First-principles data

compound & symmetry & case & measured & functional & remark & result \\
\hline
Ni$_{2}$La$_{3}$N$_{3}$P$_{2}$ & #139 & - & - & PBEsol+SOC & - & density of states within about 0.2 eV of the Fermi energy 0.321 states/eV per atom \\
C3H3BrO2 & Cmc21 & - & volume 12.60 Å³/atom (291 K, diffraction) & r²SCAN+D3(BJ) & - & cell volume per atom 11.6 Å³/atom \\
Hf5ZrMnMg5 & Imm2 & - & - & GAM & - & calculated E$_{gap}$ 0.00 eV \\
ScInB$_{2}$N$_{4}$ & #121 & cell parameters taken from InGaB$_{2}$N$_{4}$ & - & MACE-MPA-0 (machine-learned potential) & - & single-crystal elastic constant C44 21.27 GPa; VRH Poisson's ratio 0.410; isotropic aggregate V$_{P}$ 7.827 km/s; polycrystalline transverse sound velocity 3.054 km/s; Debye temperature Θ$_{D}$ from the average sound velocity 489.6 K \\
Zn$_{3}$Mg$_{2}$Se$_{4}$Te & #44 & - & - & AK13 & - & calculated E$_{g}$^dir 2.812 eV \\
gold indium gallium telluride (Au$_{2}$InGaTe$_{4}$) & #121 & cell parameters taken from Ag$_{2}$InGaTe$_{4}$ & - & DFT (PBEsol) & - & bulk modulus B 50 GPa \\
Sc$_{2}$SrS$_{3}$O & #36 & - & - & DD-RSH-CAM & - & calculated E$_{gap}$ 2.32 eV \\
Ti$_{3}$Co$_{4}$Pt intermetallic & #166 & - & - & PET-OMat-S (machine-learned potential) & - & bulk modulus B 183 GPa \\
Cd$_{4}$Se$_{2}$STe & #8 & - & - & HSE06@PBE & - & calculated E$_{gap}$ 1.05 eV \\
YInOS2 & P4/nmm & - & - & OFR2 & - & cell volume per atom 18.9 Å³/atom \\
Ta3Ni2 & I4/mmm & - & - & HSE06 hybrid DFT & doubtful: it includes the strain energy of another functional's geometry & ΔH$_{f}$ -0.17 eV/atom \\
zirconium aluminum carbide (Zr$_{5}$Al$_{3}$C) & #193 & - & - & PET-OMAD-S (machine-learned potential) & - & cell volume per atom 18.2 Å³/atom \\
titanium scandium oxide (TiScO$_{3}$) & #221 & - & - & DFT (PBEsol) & - & minimum optical phonon frequency ω$_{min}$ at the Γ point (imaginary modes negative) -201.5 cm-1 \\
zirconium niobium silicide (ZrNb$_{3}$Si$_{2}$) & #42 & +2% isotropic strain within the (010) plane & - & v2-sregTM & - & calculated E$_{gap}$ 0.00 eV \\
mercury iodide (HgI) & #139 & P = 1 GPa & HgI (I4/mmm) at ambient pressure: volume 35.39 Å³/atom (diffraction) & HSE06+D3 & - & cell volume per atom 34.5 Å³/atom \\
magnesium ruthenium oxide (Mg$_{2}$Ru$_{3}$O$_{8}$) & #12 & - & - & MACE-MPA-0 (machine-learned potential) & - & cell volume per atom 11.5 Å³/atom \\
indium aluminum phosphide (InAl$_{6}$P$_{7}$) & #160 & -2% strain applied along the [11$\bar{2}$0] axis & - & DFT (PBEsol) & - & reciprocal of the direction-averaged inverse hole effective mass 0.381 m_0; ΔE vs. the undeformed cell 3.192 meV atom⁻¹; stress along the uniaxial loading direction (positive for tension) -2.418 GPa \\
TaVAl$_{6}$ intermetallic & #38 & - & - & DFT (PBEsol) & - & ΔH$_{f}$ -0.30 eV/atom \\
cobalt titanium oxide (CoTi$_{2}$O$_{4}$) & #227 & - & - & DFT (PBEsol) & - & net magnetization 0.20 μ_B/atom \\
GaCu$_{2}$Ag intermetallic & #123 & - & - & HSE12s & - & single-crystal elastic constant C44 72.87 GPa \\
ZnAl2SnO6 & R3 & R3 order with 46% unlike pairs & - & rigid-ion Morse (force field) & - & E − E(R3 order, 100% unlike pairs) -34.23 meV atom⁻¹ \\
magnesium cadmium zinc telluride (Mg$_{2}$CdZnTe$_{4}$) & #8 & - & - & PET-MAD-S 1.6 (machine-learned potential) & - & cell volume per atom 32.7 Å³/atom \\
Hf3B2N & P-3m1 & +2.4% uniaxial strain along [0001] & - & r2SCAN meta-GGA & - & a-axis length 3.293 angstrom; c 8.475 angstrom; mass per unit volume 11.91 g/cm^3; average nearest-neighbor distance ⟨d$_{NN}$⟩ 2.359 angstrom; minimum first-shell distance around B 2.387 angstrom; maximum first-shell bond length around boron 2.389 angstrom \\
Y$_{2}$AgZn$_{4}$Ga$_{3}$ intermetallic & #115 & - & - & DFT (PBEsol) & - & minimum optical phonon frequency ω$_{min}$ at the Γ point (imaginary modes negative) 63.18 cm-1 \\
BaPdCuGa intermetallic & #160 & - & - & optPBE-vdW & - & ΔH$_{f}$ -0.48 eV/atom \\
Al5B2N5P2 & R3m & - & - & rev-vdW-DF2 & - & ΔH$_{f}$ -0.48 eV/atom \\
LaY2O4I & P4/mmm & - & - & DFT (PBEsol) & - & ΔH$_{f}$ -3.27 eV/atom \\
palladium nickel silicide (PdNi$_{2}$Si$_{2}$) & #139 & - & - & r2SCAN meta-GGA & - & cell volume per atom 13.0 Å³/atom \\
RhSn$_{4}$ intermetallic & #152 & P = 2 GPa & - & r2SCAN meta-GGA & - & relative volume change -2.316 % \\
Mo$_{3}$TiSe$_{6}$Te$_{2}$ & #44 & - & - & MGGAC & - & density of states within about 0.4 eV of the Fermi energy 0.447 states/eV per atom \\
FeBiO4 & I41/a & - & - & vdW-DF-cx & - & density of states within about 0.4 eV of the Fermi energy 0.354 states/eV per atom; spin polarisation near the Fermi level 62.55 %; largest on-site spin moment 2.401 μ_B \\
Ge$_{3}$Sn$_{8}$C & #156 & - & - & MACE-MPA-0 (machine-learned potential) & without LO-TO splitting & ω$_{max}$(Γ) 462 cm-1 \\